Calculated properties

| formula | space group | case | functional | remark | result | expt. |
|---|---|---|---|---|---|---|
| LiMnTiO₄ | C2/c, no. 15 | - | PBE+U | - | largest spin moment on one atom 3.830 μB | - |
| Ti3Mo3C4Si2 | P3m1 | - | r²SCAN | doubtful: it includes the strain energy of another functional's geometry | formation energy -0.52 eV/atom | - |
| hcp Rh | - | - | GGA-PBE | - | density of states within about 0.2 eV of the Fermi level 1.733 states/eV per atom | - |
| KCoFeF₆ | P321, no. 150 | - | PBE+U | - | magnetic moment 0.22 μB/atom | - |
| InAlS₃ | R32, no. 155 | - | GGA-PBE | - | elastic Debye temperature 358.7 K | - |
| SrZrO₃ | Imma, no. 74 | - | PBEsol0 | - | calculated band gap 5.78 eV | - |
| SrPbSn2O6 | P4/mmm | - | r²SCAN | - | bulk modulus 169 GPa | - |
| InAl2F9 | P4/mmm | at 1.5 GPa | GGA-PBEsol | - | change in volume -1.281 % | - |
| HfZrVS6 | P3m1 | - | GGA-PBEsol | - | density of states within about 0.2 eV of the Fermi level 0.632 states/eV per atom; spin polarisation near the Fermi level 49.40 %; largest spin moment on one atom 1.555 μB | - |
| Nb₄CoS₈ | P6₃/mmc, no. 194 | - | GGA-PBEsol | - | calculated band gap 0.00 eV | - |
| AgCu₅Sn₂ | Pm, no. 6 | +1% biaxial strain in the (010) plane | GGA-PBEsol | - | volume 14.8 Å³/atom | - |
| MgCu2-type CaAl₂ | - | - | GGA-PBEsol | - | density of states within about 0.2 eV of the Fermi level 0.455 states/eV per atom; shear modulus (Hill average) 45.00 GPa; Young's modulus (Hill average) 107.7 GPa; elastic constant C11 118.0 GPa; elastic constant C12 29.85 GPa; elastic constant C44 45.62 GPa | Young's modulus 85.5 GPa (nanoindentation), C11 97 GPa |
| Sc₃Ga₂N₅ | I4/mmm, no. 139 | +2.4% biaxial strain in the (001) plane | GGA-PBEsol | - | calculated smallest direct gap 0.408 eV | - |
| Tl | Fm-3m | - | LDA | - | density of states within about 0.2 eV of the Fermi level 0.541 states/eV per atom; Drude plasma energy (mean over directions) 9.426 eV; resistivity times mean free path, ρλ (mean over directions) 7.752 10⁻¹⁶ Ω m² | - |
| Mn₂Fe₂Co₁₀NiPd | I4/mmm, no. 139 | +2% biaxial strain in the (001) plane | GGA-PBE | - | density of states within about 0.4 eV of the Fermi level 1.313 states/eV per atom; spin polarisation near the Fermi level -14.96 %; largest spin moment on one atom 2.797 μB | - |
| TaWSe₄ | P6̄m2, no. 187 | - | rVV10 | - | density of states within about 0.2 eV of the Fermi level 0.447 states/eV per atom | - |
| TiMoNb₃Ru₅ | Pm, no. 6 | +3% uniaxial strain along [100], other dimensions held | GGA-PBE | - | mean distance to the nearest neighbour 2.656 Å; shortest distance from Mo to its first shell of neighbours 2.572 Å; longest distance from Mo to its first shell of neighbours 2.705 Å | - |
| Cs₂TiGe₃O₉ | P6₃/m, no. 176 | -1.5% biaxial strain in the (0001) plane | GGA-PBE | - | hole mass (harmonic mean over directions) 4.243 m_e; energy relative to the unstrained cell 2.904 meV/atom; mean in-plane stress, positive in tension -1.730 GPa | - |
| Ti2SSe3 | - | sheet, +0.75% uniaxial strain in its plane, at right angles to a shortest lattice vector | LDA | - | transverse strain in the plane -0.127 % | - |
| polar orthorhombic HfO₂ | Pca2₁, no. 29 | -1.6% uniaxial strain along [010] | PET-MAD-S 1.6 (machine-learned potential) | - | volume 11.1 Å³/atom | unstrained HfO2 (P21/c): volume 11.53 Å³/atom (diffraction) |
| SrGeCl4 | P4/nmm | - | rev-vdW-DF2 | - | density 3.327 g/cm³; mean distance to the nearest neighbour 2.674 Å; lattice constant a 5.154 Å; lattice constant c 11.35 Å; mean distance from the Sr site to its 13 nearest neighbours 3.409 Å | - |
| Sb2SeTe2 | - | sheet, +2.4% biaxial strain in its plane | r2SCAN+D3(BJ) | doubtful | ionization potential 5.21 eV | - |
| HfVSiGe | Pmm2, no. 25 | +1.2% biaxial strain in the (001) plane | GGA-PBE | - | volume 16.6 Å³/atom | - |
| Li₂PbGeS₄ | I4̄, no. 82 | - | PBE+D3(BJ) | - | calculated band gap 1.14 eV | Li2PbGeS4 (tetragonal, I-42m): band gap 2.41 eV |
| YCl | R-3m | - | LDA | - | volume 25.4 Å³/atom | - |
| Zr₂Ta₂WRe | C2/m, no. 12 | - | GGA-PBEsol | without LO-TO splitting | highest zone-center phonon 256 cm-1 | - |
| HfZr₃O₈ | C222, no. 21 | - | LAK | doubtful: it includes the strain energy of another functional's geometry | formation energy -3.84 eV/atom | - |
| C₅Si | P3m1, no. 156 | +1.5% biaxial strain in the (0001) plane | non-SCC DFTB+LJ (tight binding) | - | volume 8.0 Å³/atom | - |
| SrSi2 | R-3m | - | GGA-PBEsol | - | volume 24.3 Å³/atom | SrSi2 (P4332): volume 23.26 Å³/atom (diffraction) |
| HAlSe₂ | Pnma, no. 62 | - | GGA-PBE | - | calculated band gap 2.09 eV | - |
| FeCo₂CSn | P4/mmm, no. 123 | - | GGA-PBE | doubtful | density of states within about 0.2 eV of the Fermi level 0.705 states/eV per atom | - |
| InGaAl₂Sb₄ | Pm, no. 6 | - | PBE0@PBE | - | calculated band gap 1.50 eV | - |